Simulation summary

Mn3OF5 (P-1), +3% biaxial strain in the (001) plane
functional: CHGNet 0.3.0 (machine-learned potential)
remark: not the ground state
atomic volume: 13.3 Å³/atom

Ru3Cu4Al3 (Pm), at 10 GPa
functional: DFT (LDA)
atomic volume: 11.9 Å³/atom

Cd3Zn2Se5 (R3m)
functional: DFT-r2SCAN
atomic volume: 26.4 Å³/atom

MoReP2Cl2 (P-6m2), at 1 GPa
functional: PBE+D3(BJ)
atomic volume: 16.2 Å³/atom

ordered MoS0.5Se1.5 (P-3m1)
functional: PBE+D3(BJ)
atomic volume: 19.1 Å³/atom

ordered Si0.5Sn0.5 (Fm-3m)
functional: GFN1-xTB (tight binding)
atomic volume: 19.6 Å³/atom

ordered MgTe0.25Se0.25S0.5 (Cm)
functional: DFT-r2SCAN
atomic volume: 25.9 Å³/atom

CoNiSi4 (P4/mmm), +2% biaxial strain in the (001) plane
functional: r2SCAN+rVV10
atomic volume: 12.8 Å³/atom

pyrite FeS2 (Pa-3)
functional: DFT-PBEsol
atomic volume: 12.6 Å³/atom
experiment: volume = 13.25 Å³/atom (diffraction)

TiGeO4 (F-43m), at 6 GPa
functional: DFT-r2SCAN
atomic volume: 21.5 Å³/atom

NiSi2 (Fm-3m), +1.5% uniaxial strain along [001]
functional: GFN1-xTB (tight binding)
atomic volume: 15.0 Å³/atom
experiment: unstrained NiSi2 (Fm-3m): volume = 13.17 Å³/atom (diffraction)

MgZn5STe5 (P3m1)
functional: PET-MAD-S 1.6 (machine-learned potential)
atomic volume: 27.8 Å³/atom

Zr4HfO10 (Immm)
functional: DFT-r2SCAN
atomic volume: 10.9 Å³/atom

MgLaYO4 (I4mm)
functional: DFT-PBEsol
atomic volume: 12.6 Å³/atom

FeAuNi2 (Pmma)
functional: EAM (force field)
atomic volume: 12.6 Å³/atom

Cu2O (Pn-3m), +0.75% biaxial strain in the (001) plane
functional: rigid-ion Morse (force field)
atomic volume: 13.0 Å³/atom
experiment: unstrained Cu2O (Pn-3m): volume = 12.97 Å³/atom (diffraction)